Calculated properties

[GFN1-xTB (tight binding)] SnSi4C5 (P3m1), +1.5% biaxial strain in the (0001) plane: average volume per atom = 12 Å³ per atom
[PBE+D3] Zn2SeTe (P3m1), biaxially strained by -1% in the (11-20) plane: softest optical mode frequency at q = 0 (negative if unstable) = 31.79 cm^-1
[PET-OMat-S (machine-learned potential)] Co2Al13Sn (Amm2): formation energy from the elements = 0.0 eV atom⁻¹
[vdW-DF-cx] TiIn (Pm-3m): computed bandgap = 0.0 eV
[PBEsol] TaP (I4_1md), sheared by +2.25% between the [100] and [001] axes: softest optical mode frequency at q = 0 (negative if unstable) = 143.8 cm^-1
[EAM (force field)] TaW4 (Fmmm): K0 = 283 GPa
[PBE] In3GaP3Sb (Pmm2) (remark: doubtful: it includes the strain energy of another functional's geometry): formation energy from the elements = -0.2 eV atom⁻¹
[MACE-MPA-0 (machine-learned potential)] Cd2SSe (P3m1), (0001) biaxial strain, ε∥ = -4.5%, ε⊥ = 0: elastic strain energy = 39.39 meV atom⁻¹, average in-plane normal stress (+ tensile, − compressive) = -5.465 GPa
[PET-OMat-S (machine-learned potential)] Co2PtPdSi4 (Pm) (remark: without LO-TO splitting): highest-frequency Γ mode without LO–TO splitting = 409 cm^-1
[PBEsol] WMoN2 (P-3m1), +2.4% biaxial strain in the (0001) plane: average volume per atom = 10 Å³ per atom
[CHGNet 0.3.0 (machine-learned potential)] MnFe4B2P (I4/mcm), -1.5% biaxial strain in the (100) plane: average volume per atom = 9 Å³ per atom
[PBE0@PBE] Hg2ZnTe3 (C2), biaxially strained by +2% in the (001) plane: computed lowest direct bandgap = 1.953 eV
[revPBE] WC (P63/mmc): average volume per atom = 11 Å³ per atom; vs expt.: WC (P-6m2): volume 10.32 Å³/atom (diffraction)
[PBEsol] MgCd3Zn4O8 (Pm), +1.5% [001] uniaxial strain (remark: doubtful: the gap is so narrow that the bands may be inverted): effective mass of electrons = 0.09 m_e
[PBEsol] CoMnV2O7 (C2), -1.5% [010] uniaxial strain: unit-cell edge length a = 6.244 Å, lattice constant b = 8.327 Å, c lattice constant = 5.056 Å, crystallographic density Dx = 4.246 g cm⁻³, mean distance to the closest neighbouring atom = 1.772 Å, shortest O–X distance (X in the first shell) = 1.673 Å
[PBEsol] Fe2PtPdNi4 (Amm2), -1% [001] uniaxial strain: magnetization M = 1.2 μB/atom
[r2SCAN] Si5C3 (Cm), biaxially strained by -2.4% in the (001) plane: electronic DOS in a window of about ±0.2 eV centered on the Fermi energy = 0.107 states/eV per atom, elastic strain energy = 13.30 meV atom⁻¹, average in-plane normal stress (+ tensile, − compressive) = -7.671 GPa
[r2SCAN] TiMo (Pm-3m): average volume per atom = 16 Å³ per atom
[CHGNet 0.3.0 (machine-learned potential)] Ca2TiVO6 (P4/mmm), at 1.5 GPa: average volume per atom = 11 Å³ per atom
[PBE] W3Ru (P2/m): electronic DOS in a window of about ±0.2 eV centered on the Fermi energy = 0.881 states/eV per atom, avg. Fermi velocity vF = 4.380 10⁵ m/s
[RPBE] GaAl2P2As (Cm), +3% biaxial strain in the (001) plane, other dimensions held: computed lowest direct bandgap = 1.332 eV
[PBE] Ta9Co2S6 (P-62m), +0.75% biaxial strain in the (0001) plane: electronic DOS in a window of about ±0.4 eV centered on the Fermi energy = 0.505 states/eV per atom, elastic strain energy = 1.022 meV atom⁻¹, average in-plane normal stress (+ tensile, − compressive) = 1.428 GPa
[SevenNet-0 (machine-learned potential)] CuInO2 (P3m1): average volume per atom = 14 Å³ per atom; vs expt.: CuInO2 (R-3m): volume 13.60 Å³/atom (diffraction)
[WC] Bi2Te3 (R-3m), biaxially strained by -1.5% in the (0001) plane (remark: doubtful: the gap is so narrow that the bands may be inverted): effective mass of electrons = 0.08 m_e; vs expt.: unstrained Bi2Te3 (tetradymite, R-3m): electron mass 0.58 m_e (density-of-states)